Computed values

Calculations on hexagonal tungsten vanadium carbide WVC2 (space group P-6m2, #187) with GGA-PBEsol yield a bulk elastic modulus of 349 GPa.

Calculations on trigonal AlAsCW (space group P3m1, #156) with PET-OMAD-S (machine-learned potential) yield a bulk elastic modulus of 146 GPa.

With SevenNet-l3i5 (machine-learned potential), we obtain for rhombohedral CCaP2 (space group R-3m, #166) (remark: doubtful: it relaxed to a cell whose proportions differ from the given one's by over 8%) a bulk elastic modulus of 41 GPa.

With PET-OMAD-S (machine-learned potential), we obtain for WC-type molybdenum monophosphide (at 2 GPa) a bulk elastic modulus of 228 GPa. In the lab, MoP (WC-type hexagonal, P-6m2) shows a bulk modulus of 213 GPa (powder, 300 K, high-pressure synchrotron XRD).

Calculations on Cr3Si-type trimolybdenum silicide with GGA-PBEsol yield a bulk elastic modulus of 270 GPa.

Calculations on trigonal CMoNNb (space group P3m1, #156) with GGA-PBEsol yield a bulk elastic modulus of 348 GPa.

With PET-OMat-S (machine-learned potential), we obtain for tetragonal MgSSe2Zn2 (space group I-4m2, #119) a bulk elastic modulus of 55 GPa.

Calculations on CsCl-type IrSc with GGA-PBEsol yield a bulk elastic modulus of 184 GPa.

With PET-OMAD-S (machine-learned potential), we obtain for orthorhombic magnesium selenide (space group Cmc21, #36) a bulk elastic modulus of 49 GPa. In the lab, MgSe (Fm-3m) shows a bulk modulus of 62.8 GPa (powder, energy-dispersive X-ray diffraction under pressure).

With GGA-PBEsol, we obtain for LaAgSb2 (space group P4/nmm) (at 8 GPa) a bulk elastic modulus of 104 GPa. As measured, LaAgSb2 (P4/nmm) at ambient pressure has a bulk modulus of 74 GPa (powder, synchrotron XRD in a diamond anvil cell).

Calculations on trigonal BeCdSSe (space group P3m1, #156) (-1.5% biaxial strain in the (0001) plane) with GGA-PBEsol yield a bulk elastic modulus of 68 GPa.

With PET-OMAD-S (machine-learned potential), we obtain for pyrite-type platinum dibismuthide (space group Pa-3, #205) a bulk elastic modulus of 88 GPa.

With DFT-LDA, we obtain for tetragonal hafnium(II) hydride a bulk elastic modulus of 164 GPa.

Calculations on half-Heusler ScAuSn (space group F-43m) with PET-OMAD-S (machine-learned potential) yield a bulk elastic modulus of 94 GPa.

With GGA-PBEsol, we obtain for HfSnO4 (space group I41md) a bulk elastic modulus of 208 GPa.

With GGA-PBEsol, we obtain for tetragonal intermetallic Hf2CuAl (space group P4/mmm, #123) (on the lattice of Ti2CuAl) a bulk elastic modulus of 218 GPa.